[PET-OMat-S (machine-learned potential)] Y2Ni4AlSi3 (P-4m2): elastic constant C44 = 77.43 GPa, Poisson's ratio (Hill average) = 0.304, longitudinal speed of sound in a polycrystal = 6.045 km/s, transverse speed of sound in a polycrystal = 3.208 km/s, elastic Debye temperature = 431.2 K
[PET-MAD-S 1.6 (machine-learned potential)] CaGa2Po4 (#97): elastic constant C44 = 16.51 GPa, Poisson's ratio (Hill average) = 0.296
[SevenNet-0 (machine-learned potential)] Hg2Zn3Se5 (#160): elastic constant C44 = 12.17 GPa, Poisson's ratio (Hill average) = 0.364, longitudinal speed of sound in a polycrystal = 3.319 km/s, transverse speed of sound in a polycrystal = 1.533 km/s, elastic Debye temperature = 172.8 K
[PET-OMat-S (machine-learned potential)] RuCo4NiIn2 (#166): elastic constant C44 = 32.09 GPa, Poisson's ratio (Hill average) = 0.397, longitudinal speed of sound in a polycrystal = 4.712 km/s, transverse speed of sound in a polycrystal = 1.945 km/s, elastic Debye temperature = 274.7 K
[PBEsol] Hf5Mn4Cu (#123): elastic constant C44 = 42.09 GPa, Poisson's ratio (Hill average) = 0.349, longitudinal speed of sound in a polycrystal = 4.300 km/s, transverse speed of sound in a polycrystal = 2.069 km/s, elastic Debye temperature = 277.9 K
[PET-OMat-S (machine-learned potential)] Pt5CuSi (#123), at the lattice parameters of Pt5AgSi: elastic constant C44 = 54.65 GPa, Poisson's ratio (Hill average) = 0.354, longitudinal speed of sound in a polycrystal = 3.865 km/s, transverse speed of sound in a polycrystal = 1.835 km/s, elastic Debye temperature = 244.1 K
[PET-OMat-S (machine-learned potential)] HfTiIr2Co2Ga2 (#115): elastic constant C44 = 95.68 GPa, Poisson's ratio (Hill average) = 0.372, longitudinal speed of sound in a polycrystal = 4.571 km/s, transverse speed of sound in a polycrystal = 2.064 km/s, elastic Debye temperature = 284.9 K
[PET-OMAD-S (machine-learned potential)] Pd4In3 (#148): elastic constant C44 = 18.71 GPa, Poisson's ratio (Hill average) = 0.420, longitudinal speed of sound in a polycrystal = 3.788 km/s, transverse speed of sound in a polycrystal = 1.409 km/s, elastic Debye temperature = 185.9 K
[PET-MAD-S 1.6 (machine-learned potential)] K3RbMgP2 (#160): elastic constant C44 = 3.98 GPa, Poisson's ratio (Hill average) = 0.330, longitudinal speed of sound in a polycrystal = 3.716 km/s, transverse speed of sound in a polycrystal = 1.870 km/s, elastic Debye temperature = 186.1 K
[Stillinger-Weber (force field)] HgZn4S2Se3 (#160): elastic constant C44 = 25.03 GPa, Poisson's ratio (Hill average) = 0.329, longitudinal speed of sound in a polycrystal = 4.409 km/s, transverse speed of sound in a polycrystal = 2.226 km/s, elastic Debye temperature = 262.8 K
[MACE-MPA-0 (machine-learned potential)] Pt12Ag3Sn (#123): elastic constant C44 = 73.20 GPa, Poisson's ratio (Hill average) = 0.369, longitudinal speed of sound in a polycrystal = 3.768 km/s, transverse speed of sound in a polycrystal = 1.715 km/s, elastic Debye temperature = 228.0 K
[PET-OMAD-S (machine-learned potential)] Ga2AlAs2Sb (#156): elastic constant C44 = 27.12 GPa, Poisson's ratio (Hill average) = 0.272, Vickers hardness (empirical estimate) = 4.688 GPa, longitudinal speed of sound in a polycrystal = 4.495 km/s, transverse speed of sound in a polycrystal = 2.516 km/s, elastic Debye temperature = 286.2 K
[PET-OMAD-S (machine-learned potential)] B2PSb (#160): elastic constant C44 = 82.23 GPa, Poisson's ratio (Hill average) = 0.210, Vickers hardness (empirical estimate) = 13.90 GPa, longitudinal speed of sound in a polycrystal = 7.108 km/s, transverse speed of sound in a polycrystal = 4.306 km/s, elastic Debye temperature = 580.0 K
[MACE-MPA-0+D3(BJ) (machine-learned potential)] Mg2SnSiN4 (#121): elastic constant C44 = 99.62 GPa, Poisson's ratio (Hill average) = 0.284
[MACE-MPA-0 (machine-learned potential)] MgHf2Ni4Al (#164): elastic constant C44 = 60.31 GPa, Poisson's ratio (Hill average) = 0.305, longitudinal speed of sound in a polycrystal = 5.099 km/s, transverse speed of sound in a polycrystal = 2.700 km/s, elastic Debye temperature = 365.1 K
[PET-OMAD-S (machine-learned potential)] Be3CdMg3S7 (#160): elastic constant C44 = 16.89 GPa, Poisson's ratio (Hill average) = 0.338, longitudinal speed of sound in a polycrystal = 6.044 km/s, transverse speed of sound in a polycrystal = 2.993 km/s, elastic Debye temperature = 374.5 K
[CHGNet 0.3.0 (machine-learned potential)] ScCr2AlO6 (R3): elastic constant C44 = 78.99 GPa, Poisson's ratio (Hill average) = 0.312, longitudinal speed of sound in a polycrystal = 7.780 km/s, transverse speed of sound in a polycrystal = 4.066 km/s, elastic Debye temperature = 622.9 K
[MACE-MPA-0 (machine-learned potential)] Nb8Ru3Cu5 (#99): elastic constant C44 = 56.82 GPa, Poisson's ratio (Hill average) = 0.412, longitudinal speed of sound in a polycrystal = 4.649 km/s, transverse speed of sound in a polycrystal = 1.798 km/s, elastic Debye temperature = 243.0 K
[MACE-MPA-0 (machine-learned potential)] ZrHfMoN3 (#107): elastic constant C44 = 77.92 GPa, Poisson's ratio (Hill average) = 0.334, longitudinal speed of sound in a polycrystal = 6.649 km/s, transverse speed of sound in a polycrystal = 3.323 km/s, elastic Debye temperature = 491.5 K
[SevenNet-0 (machine-learned potential)] TaFeSb (P63mc): elastic constant C44 = 34.43 GPa, Poisson's ratio (Hill average) = 0.391, longitudinal speed of sound in a polycrystal = 4.137 km/s, transverse speed of sound in a polycrystal = 1.752 km/s, elastic Debye temperature = 228.8 K
[SevenNet-l3i5 (machine-learned potential)] Lu2Ni4InSi3 (#115): elastic constant C44 = 39.89 GPa, Poisson's ratio (Hill average) = 0.371, longitudinal speed of sound in a polycrystal = 4.692 km/s, transverse speed of sound in a polycrystal = 2.123 km/s, elastic Debye temperature = 286.4 K
[PET-OMat-S (machine-learned potential)] LuScSb (#139): elastic constant C44 = 35.09 GPa, Poisson's ratio (Hill average) = 0.258, longitudinal speed of sound in a polycrystal = 4.018 km/s, transverse speed of sound in a polycrystal = 2.296 km/s, elastic Debye temperature = 260.4 K
[PBEsol] Cs4Rb2SbP (#187), at the lattice parameters of Cs4K2SbP: elastic constant C44 = 5.03 GPa, Poisson's ratio (Hill average) = 0.319, longitudinal speed of sound in a polycrystal = 2.295 km/s, transverse speed of sound in a polycrystal = 1.183 km/s, elastic Debye temperature = 111.4 K
[PET-MAD-S 1.6 (machine-learned potential)] HgInGa4Te8 (#111): elastic constant C44 = 19.52 GPa, Poisson's ratio (Hill average) = 0.264, longitudinal speed of sound in a polycrystal = 2.962 km/s, transverse speed of sound in a polycrystal = 1.677 km/s, elastic Debye temperature = 173.3 K
[PET-OMat-S (machine-learned potential)] Cu2CdTiTe4 (#121): elastic constant C44 = 15.05 GPa, Poisson's ratio (Hill average) = 0.381, longitudinal speed of sound in a polycrystal = 3.363 km/s, transverse speed of sound in a polycrystal = 1.474 km/s, elastic Debye temperature = 160.3 K
[LDA] Li2PdAl (#216): elastic constant C44 = 57.95 GPa, Poisson's ratio (Hill average) = 0.308, longitudinal speed of sound in a polycrystal = 5.215 km/s, transverse speed of sound in a polycrystal = 2.746 km/s, elastic Debye temperature = 385.2 K
[PBEsol] rocksalt NpS: elastic constant C44 = 23.07 GPa, largest spin moment on one atom = 3.534 μB, Poisson's ratio (Hill average) = 0.290, longitudinal speed of sound in a polycrystal = 4.062 km/s, transverse speed of sound in a polycrystal = 2.210 km/s, elastic Debye temperature = 272.1 K; vs observed: ordered moment = 0.9 μB (for Np)
[EAM (force field)] Pt5Au3 (R-3m): elastic constant C44 = 37.11 GPa, Poisson's ratio (Hill average) = 0.421, longitudinal speed of sound in a polycrystal = 3.705 km/s, transverse speed of sound in a polycrystal = 1.370 km/s, elastic Debye temperature = 184.9 K
[MACE-MPA-0 (machine-learned potential)] Al6BAs7 (R3m): elastic constant C44 = 29.81 GPa, Poisson's ratio (Hill average) = 0.319, Vickers hardness (empirical estimate) = 5.158 GPa, longitudinal speed of sound in a polycrystal = 5.878 km/s, transverse speed of sound in a polycrystal = 3.028 km/s, elastic Debye temperature = 359.2 K
[PET-OMAD-S+D3(BJ) (machine-learned potential)] Sr3Ca3As4N2 (#189): elastic constant C44 = 11.03 GPa, Poisson's ratio (Hill average) = 0.335, longitudinal speed of sound in a polycrystal = 4.319 km/s, transverse speed of sound in a polycrystal = 2.150 km/s, elastic Debye temperature = 254.3 K
[PET-OMat-S (machine-learned potential)] LaRhPdSbAs (P4/nmm): elastic constant C44 = 31.77 GPa, Poisson's ratio (Hill average) = 0.358, longitudinal speed of sound in a polycrystal = 4.230 km/s, transverse speed of sound in a polycrystal = 1.987 km/s, elastic Debye temperature = 241.3 K
[PBEsol] VNbFe4 (#216), at the lattice parameters of VReFe4 (remark: doubtful): elastic constant C44 = 144.0 GPa, largest spin moment on one atom = 0.724 μB, Poisson's ratio (Hill average) = 0.305, longitudinal speed of sound in a polycrystal = 7.273 km/s, transverse speed of sound in a polycrystal = 3.851 km/s, elastic Debye temperature = 570.9 K